orthorhombic magnesium chromium oxide MgCrO4 (Cmcm, #63) | HSE06 hybrid DFT | mean atomic volume 12.2 Å^3/atom; vs observed: volume 11.78 Å³/atom (diffraction)
Au18Al17PS36 (P-3m1) | B3LYP | mean atomic volume 20.4 Å^3/atom
BaBiO3 (P-1) | r2SCAN meta-GGA | mean atomic volume 17.0 Å^3/atom; vs observed: BaBiO3 (C2/m): volume 16.51 Å³/atom (diffraction)
monoclinic WY2O6 | r2SCAN meta-GGA | mean atomic volume 12.4 Å^3/atom; vs observed: WY2O6 (P212121): volume 12.98 Å³/atom (diffraction)